Computed values

willemite-II Si3N4 [I-43d] (at 12 GPa) was studied in SevenNet-0 (machine-learned potential), where its volume equals 9.3 Å^3/atom. Measurements on Si3N4 (P63/m) at ambient pressure find a volume of 10.40 Å³/atom (295 K, diffraction).
Within DFT (PBE), ErNdFeAs2 [C2/m] is found to have a volume of 20.9 Å^3/atom.
Within GFN1-xTB (tight binding), AlB3N4 [No. 44] (pressurized to 1 GPa) (remark: doubtful: it relaxed to a cell whose proportions differ from the given one's by over 8%) is found to have a volume of 10.8 Å^3/atom.
La2MnHfO6 [No. 123] was studied in DFT (PBEsol), where its volume equals 12.6 Å^3/atom.
Within PET-OMat-S (machine-learned potential), HfO2 [No. 137] (+1% uniaxial strain parallel to [001]) is found to have a volume of 11.3 Å^3/atom. As measured, unstrained HfO2 (P21/c) has a volume of 11.53 Å³/atom (diffraction).
K5AuO2I2 [No. 55] was studied in DFT (PBEsol), where its volume equals 27.0 Å^3/atom. In experiments on it, the volume is 27.84 Å³/atom (diffraction).
Si2GeO6 [No. 5] was studied in MACE-MPA-0 (machine-learned potential), where its volume equals 13.6 Å^3/atom.
Within DFT (r2SCAN), Pt3PdGe2Si2 [No. 6] (-0.8% uniaxial strain parallel to [001]) is found to have a volume of 15.7 Å^3/atom.
Within rev-vdW-DF2, GeBi2Sb2Te7 [P3m1] is found to have a volume of 32.5 Å^3/atom.
NaTi2Mn6O13 [No. 148] was studied in PBE+U, where its volume equals 11.7 Å^3/atom.
hexagonal GaN was studied in DFT (PBE), where its volume equals 12.1 Å^3/atom. In the lab, it shows a volume of 11.52 Å³/atom (diffraction).
Ge6Si5C [No. 156] (under biaxial strain of -0.8% in the (11-20) plane) was studied in DFT (PBEsol), where its volume equals 19.5 Å^3/atom.
Within MACE-MPA-0 (machine-learned potential), Sr2ZrRuO6 [No. 87] is found to have a volume of 13.5 Å^3/atom.
Within DFT (PBEsol), VW [No. 166] is found to have a volume of 14.4 Å^3/atom.
Pd2As [No. 36] (under biaxial strain of -1.5% in the (001) plane) was studied in DFT (PBE), where its volume equals 15.7 Å^3/atom. Experiment gives unstrained Pd2As (Cmc21) a volume of 14.98 Å³/atom (diffraction).
Within PBEsol+D3(BJ), 1T-SnSe2 [P-3m1] (-1% biaxial strain in the (0001) plane) is found to have a volume of 23.7 Å^3/atom. In experiments on unstrained SnSe2 (P-3m1), the volume is 25.64 Å³/atom (diffraction).
Within DFT (PBEsol), Sc3FeC4 [No. 71] is found to have a volume of 10.8 Å^3/atom. In the lab, it shows a volume of 11.16 Å³/atom (293 K, diffraction).
ordered Sc0.5In0.5N [No. 123] (pressurized to 1.5 GPa) was studied in SevenNet-0 (machine-learned potential), where its volume equals 12.2 Å^3/atom.
TlBiS2 [No. 166] was studied in DFT (PBE), where its volume equals 28.1 Å^3/atom. Experiment gives TlBiS2 (R-3m) a volume of 26.59 Å³/atom (295 K, diffraction).
Within PET-OMat-S (machine-learned potential), InGa4YN6 [No. 156] (under biaxial strain of -1.5% in the (0001) plane) is found to have a volume of 13.2 Å^3/atom.
wurtzite AlP [No. 186] was studied in DFT (PBE), where its volume equals 20.9 Å^3/atom.
NbO2 [No. 141] (under biaxial strain of -1% in the (001) plane) was studied in DFT (PBE), where its volume equals 11.8 Å^3/atom. Experiment gives unstrained NbO2 (I41/a) a volume of 11.69 Å³/atom (diffraction).
Cd4SSe2Te [P3m1] was studied in DFT (PBEsol), where its volume equals 28.8 Å^3/atom.
pyrite-type PdSe2 was studied in PET-OMAD-S (machine-learned potential), where its volume equals 19.4 Å^3/atom. In the lab, PdSe2 (Pbca) shows a volume of 21.20 Å³/atom (diffraction).
CsSrCl3 [No. 8] was studied in optB88-vdW (remark: doubtful), where its volume equals 36.1 Å^3/atom.
Sc4PtZn [No. 12] was studied in DFT (PBEsol), where its volume equals 20.1 Å^3/atom.
ferroelectric LiNbO3 [No. 161] was studied in PET-OMat-S (machine-learned potential), where its volume equals 11.1 Å^3/atom. In the lab, LiNbO3 (R3c) shows a volume of 10.62 Å³/atom (293 K, diffraction).
Within PET-MAD-S 1.6 (machine-learned potential), monoclinic LaBO3 (+1% uniaxial strain parallel to [001]) is found to have a volume of 12.9 Å^3/atom. Experiment gives unstrained LaBO3 (P21/m) a volume of 12.86 Å³/atom (diffraction).
Within DFT-LDA, Fe3CoPt8 [P2/m] (remark: not the ground state) is found to have a volume of 13.7 Å^3/atom.
Within RPBE, HfWO5 [Pm] is found to have a volume of 14.2 Å^3/atom.
Within PET-OMAD-S (machine-learned potential), VSi5C6 [No. 115] is found to have a volume of 10.5 Å^3/atom.
ordered W0.5Mo0.5S1.5Se0.5 [No. 156] (under biaxial strain of +2.4% in the (0001) plane) was studied in PET-OMat-S+D3(BJ) (machine-learned potential), where its volume equals 18.8 Å^3/atom.